Computed values

Task: estimate the DFT (PBEsol) result for In2Al5As4P3 (space group R3m) (-1% biaxial strain in the (0001) plane).
Answer: calculated band gap 0.7 eV

Q: What does r2SCAN meta-GGA give for cubic AlZnCuNi (space group F-43m, cubic)?
A: The ρ$_{calc}$ is 7.349 g cm⁻³, the average nearest-neighbour interatomic distance is 2.507 angstrom, the cell parameter a is 5.789 angstrom and the mean distance d$_{avg}$ of the 8 nearest atoms from the Ni site is 2.507 angstrom.

Task: estimate the HSE06 hybrid DFT result for orthorhombic SbAlNP (space group P222$_{1}$, orthorhombic) (on the lattice of GaAlNP).
Answer: calculated band gap 0.0 eV

Q: What does DFT (PBEsol) give for cubic InNiRhMg (space group F-43m, cubic) (remark: without LO-TO splitting)?
A: The highest optical phonon frequency at Γ is 286 cm-1.

Task: estimate the r2SCAN meta-GGA result for trigonal InGeO$_{3}$ (space group P-31m, trigonal).
Answer: direction-averaged hole mass m$_{h}$ (harmonic mean) 0.846 m₀

Task: estimate the r2SCAN+D3(BJ) result for monoclinic MoRe$_{2}$S$_{5}$Se (space group Cm, monoclinic).
Answer: softest optical mode frequency at q = 0 (negative if unstable) 95.95 cm-1

Q: What does DFT (PBEsol) give for rhombohedral BiCa$_{2}$IO$_{6}$ (space group R3, rhombohedral)?
A: The atomic volume is 15 A^3/atom.

Task: estimate the DD-RSH-CAM+SOC result for tetragonal SnCd$_{2}$GeP$_{4}$ (space group I-4, tetragonal) (+2.4% biaxial strain in the (100) plane).
Answer: calculated direct gap E$_{g}$,dir 1.128 eV

In experiments on Mg0.5Zn0.5O (alloy), the band gap is 4.5 eV (film, metastable solid solution).
Q: What does HSE06 hybrid DFT give for rhombohedral ZnMgO$_{2}$ (space group R3m, rhombohedral) (-3% uniaxial strain along [11-20])?
A: The calculated band gap is 3.3 eV.

Task: estimate the PET-OMAD-S (machine-learned potential) result for Cd3Be2Se2Te3 (space group R3m) (remark: without LO-TO splitting).
Answer: highest optical phonon frequency at Γ 489 cm-1

Q: What does HSE06 hybrid DFT give for trigonal Cd$_{3}$Au$_{2}$ (space group P-3m1, trigonal) (remark: without LO-TO splitting)?
A: The highest optical phonon frequency at Γ is 151 cm-1.

Q: What does SCAN give for rhombohedral Al$_{2}$Ga$_{2}$P$_{3}$As (space group R3m, rhombohedral) (remark: doubtful: it includes the strain energy of another functional's geometry)?
A: The ΔH$_{f}$ is -0.6 eV atom⁻¹.

As measured, WAlO4 (C2/m) has a = 9.069, b = 5.705, c = 4.541 Å (X-ray diffraction, on the paper's own axes). As measured, unstrained WAlO4 (C2/m) has a density of 7.69 g/cm³ (single crystal).
Task: estimate the HSE06 hybrid DFT result for WAlO4 (space group C2/m) (+2% biaxial strain in the (001) plane).
Answer: cell parameter a 9.278 angstrom, lattice parameter b 5.821 angstrom, c lattice constant 4.467 angstrom, ρ$_{calc}$ 7.572 g cm⁻³, average nearest-neighbour interatomic distance 1.904 angstrom and shortest O–X distance (X in the first shell) 1.893 angstrom

Q: What does PET-OMat-S (machine-learned potential) give for TiRhAl2 (space group P4mm)?
A: The elastic stiffness constant C$_{44}$ is 103.8 GPa, the Hill-averaged Poisson ratio is 0.311, the v$_{L}$ (polycrystal) is 5.925 km s⁻¹, the transverse sound velocity v$_{t}$ of the polycrystalline aggregate is 3.100 km s⁻¹ and the Debye temperature from elastic constants is 418.4 K.

Task: estimate the DFT (PBEsol) result for MgHg3O4 (space group Pmmm).
Answer: bulk modulus B$_{0}$ 124 GPa

Q: What does DFT (PBEsol) give for trigonal Mg$_{2}$Cd$_{2}$STe$_{3}$ (space group P3m1, trigonal)?
A: The bulk modulus B$_{0}$ is 41 GPa.

Q: What does DFT (PBEsol) give for cubic AlWTa$_{2}$ (space group Fm-3m, cubic)?
A: The ΔH$_{f}$ is 0.0 eV atom⁻¹.

Task: estimate the AM05 result for orthorhombic MnW$_{3}$ (space group Cmmm, orthorhombic).
Answer: mean density of states in a window of roughly ±0.2 eV centred on E$_{F}$ 0.668 states/eV per atom, average v$_{F}$ 4.627 10⁵ m/s, spin polarization around the Fermi energy 30.83 % and maximum local spin moment 1.631 μ_B

Task: estimate the HSE06 hybrid DFT result for TaVAl (space group Imma) (remark: doubtful: it includes the strain energy of another functional's geometry).
Answer: ΔH$_{f}$ -0.3 eV atom⁻¹

Task: estimate the MACE-MPA-0 (machine-learned potential) result for tetragonal ZnAg$_{2}$ (space group I4/mmm, tetragonal) (+2.4% biaxial strain in the (100) plane) (remark: doubtful: it relaxed to a cell whose proportions differ from the given one's by over 8%; without LO-TO splitting).
Answer: highest optical phonon frequency at Γ 144 cm-1

Q: What does LAK give for MoGeSi (space group F222) (on the lattice of TiGeSi)?
A: The mean density of states in a window of roughly ±0.2 eV centred on E$_{F}$ is 0.131 states/eV per atom.

Task: estimate the PET-OMat-S (machine-learned potential) result for hexagonal close-packed Lu (+3% biaxial strain in the (11-20) plane, other dimensions held).
Answer: softest optical mode frequency at q = 0 (negative if unstable) 65.20 cm-1

Q: What does HSE06 hybrid DFT give for tetragonal W$_{5}$NbTa$_{2}$ (space group P-4m2, tetragonal)?
A: The atomic volume is 16 A^3/atom.

Task: estimate the HISS result for cubic Zn$_{2}$AgZr (space group F-43m, cubic).
Answer: softest optical mode frequency at q = 0 (negative if unstable) 134.8 cm-1